Zn2MnNbO6 in P1 was studied in r²SCAN, where its heat of formation equals -2.2 eV per atom.
Within AM05, the (100) surface of LaZr2Ga2 in I4/mmm (4.3 Å film) (remark: doubtful: it includes the strain energy of another functional's geometry) is found to have a surface energy γ of 1.6 J/m².
Cu$_4$ZnAl$_3$ in Pmma was studied in r2SCAN+SOC, where its DOS within ~0.4 eV of E$_F$ equals 0.189 states/eV per atom.
Hf$_2$VN$_3$ in P$\bar{3}$m1 was studied in PBEsol (remark: doubtful), where its frequency of the lowest Γ-point optical mode (negative values denote imaginary frequencies) equals 110.4 1/cm.
Within HISS, a slab cut parallel to the (100) plane of ZrNb$_2$C$_2$ (about 10 Å thick (on the ordered crystal's own axes)) is found to have a work function φ of 3.4 eV.
Within HSEsol, MnZnTi2O6 in R3 is found to have a calculated largest energy gap near the Fermi level of 3.127 eV, a calculated gap between the highest occupied and lowest unoccupied levels of 3.127 eV and a maximum local spin moment of 4.527 μ_B.
Within PBEsol, a slab cut parallel to the (100) plane of dicobalt nitride (about 8 Å thick, with Cu for the outermost Co) is found to have a work function φ of 4.1 eV.
Within r²SCAN, the Ti$_{\mathrm{i}}^{×}$ defect in Mg$_6$TiO$_8$ in Fm$\bar{3}$m (30-atom cell) is found to have a maximum local spin moment of 1.086 μ_B.
A slab cut parallel to the (100) plane of RuRh$_8$ (about 8 Å thick ({110} on the underlying cubic axes), with Ni for the outermost Rh) was studied in PBEsol (remark: doubtful), where its DOS within ~0.2 eV of E$_F$ equals 1.600 states/eV per atom.
Within HSE06+D3(BJ), PtSSe in P$\bar{3}$m1 is found to have a calculated minimum direct band gap of 0.997 eV.
Within rVV10, a neutral Br vacancy (site 2 of 2) in WTlOBr4 in C2/m (28-atom cell, from the pure elements) (remark: doubtful: the cell isn't fully relaxed) is found to have an E$_f$ of 2.5 eV.
HgZnTe$_2$(100) in Pna2$_1$ (7.7 Å film) was studied in HSEsol, where its calculated minimum direct band gap equals 1.798 eV.
Within r²SCAN, LaZn2GeC in Cmcm is found to have a density of 6.711 g/cm³, an average nearest-neighbour interatomic distance of 2.243 Å, a cell parameter a of 3.950 Å, a b-axis length of 12.16 Å, a unit cell dimension c of 7.300 Å and a mean bond length at the C site for 2-fold coordination of 1.965 Å.
A slab cut parallel to the (110) plane of Co$_2$PtAl$_3$ (about 8 Å thick (on the ordered crystal's own axes)) was studied in HSE06, where its net magnetic moment μ equals 0.4 μB/atom.
The Sn$_{\mathrm{Ge}}$ defect in Y$_5$Ge$_3$C in P6$_3$/mcm (16.7% Sn) was studied in PBEsol, where its DOS within ~0.4 eV of E$_F$ equals 0.555 states/eV per atom.
Si substituting for Al (next to 6 Ag and 4 Al) in YAg7Al5 in C2 (1 in 10) was studied in r²SCAN, where its cell parameter a equals 10.64 Å, its b-axis length equals 9.145 Å, its unit cell dimension c equals 5.363 Å, its mean dopant–neighbour distance over the 10 closest atoms equals 2.819 Å and its change in average atomic volume equals -0.379 %.
BaCa$_2$Br$_6$(11$\bar{2}$0) in P$\bar{3}$1m (7.4 Å film) was studied in r²SCAN, where its electron affinity (EA) equals 2.0 eV.
Within r²SCAN, the Ir$_{\mathrm{Cd}}$ defect in wurtzite cadmium sulfide (1 in 18) is found to have a total spin magnetic moment of the cell of 3 μ_B and a maximum local spin moment of 1.604 μ_B.
Within r²SCAN, BiAsS$_3$(001) in Pnma (6.5 Å film) is found to have an ionization potential of 6.0 eV.
Fe$_3$Ni(0001) in R$\bar{3}$m (5.7 Å film) was studied in r2SCAN+rVV10, where its DOS within ~0.2 eV of E$_F$ equals 0.729 states/eV per atom, its spin polarisation near the Fermi level equals -59.09 % and its maximum local spin moment equals 3.178 μ_B.
Within PBEsol, the Ga$_{\mathrm{Si}}$ defect in tristrontium silicate in P4/ncc (1 in 4) is found to have a total spin magnetic moment of the cell of 1 μ_B and a maximum local spin moment of 0.209 μ_B.
CeAl$_2$Ge$_2$ in P$\bar{3}$m1 was studied in HSE06, where its DOS within ~0.2 eV of E$_F$ equals 0.674 states/eV per atom, its spin polarisation near the Fermi level equals 66.69 % and its maximum local spin moment equals 1.040 μ_B.
Within PET-OMat-S (machine-learned potential), the Ni$_{\mathrm{Ti}}^{×}$ defect in TiNi$_4$Au in F$\bar{4}$3m (24-atom cell, from the pure elements) is found to have an E$_f$ of 3.0 eV.
Within PBEsol, Sc$_4$C$_2$SbTe in P$\bar{6}$m2 is found to have a heat of formation of -0.9 eV per atom.
Within HSE06, the Ga$_{\mathrm{Mg}}$ defect (site 1 of 2) in MgCdTe$_2$ in R3m (1 in 8) (remark: doubtful: it includes the strain energy of another functional's geometry) is found to have a ΔE$_{sub}$ of 2.2 eV.
Within AM05, Ni$_2$Pd$_2$Au$_3$In$_2$ in Cm (remark: doubtful: it includes the strain energy of another functional's geometry) is found to have a heat of formation of -0.2 eV per atom.
Within r2SCANh, Pb$_5$Sn$_2$Se$_7$ in Immm is found to have a calculated largest energy gap near the Fermi level of 0.518 eV and a calculated gap between the highest occupied and lowest unoccupied levels of 0.518 eV.
Within PBEsol, a slab cut parallel to the (110) plane of V$_2$MoMn (about 8 Å thick, with Hf for the outermost Mn) is found to have a work function φ of 4.5 eV.
Zn substituting for Ge in orthorhombic MgGeN2 in Pna21 (1 in 8) was studied in B1WC, where its calculated largest energy gap near the Fermi level equals 2.588 eV, its calculated gap between the highest occupied and lowest unoccupied levels equals 0.941 eV, its total spin magnetic moment of the cell equals 2 μ_B and its maximum local spin moment equals 0.376 μ_B. When MgGeN2 (Pna21) is measured, the band gap is 4.28 eV (film, optical transmittance).
Within BLYP, OsRuP$_4$ in P2/m (remark: doubtful: it includes the strain energy of another functional's geometry) is found to have a heat of formation of -0.4 eV per atom.
americium(III) chloride(0001) in P6$_3$/m (8.2 Å film) was studied in GAM (remark: doubtful), where its work function φ equals 6.7 eV.
NaAg$_2$PS$_4$ in I$\bar{4}$2m was studied in PBEsol, where its heat of formation equals -0.4 eV per atom.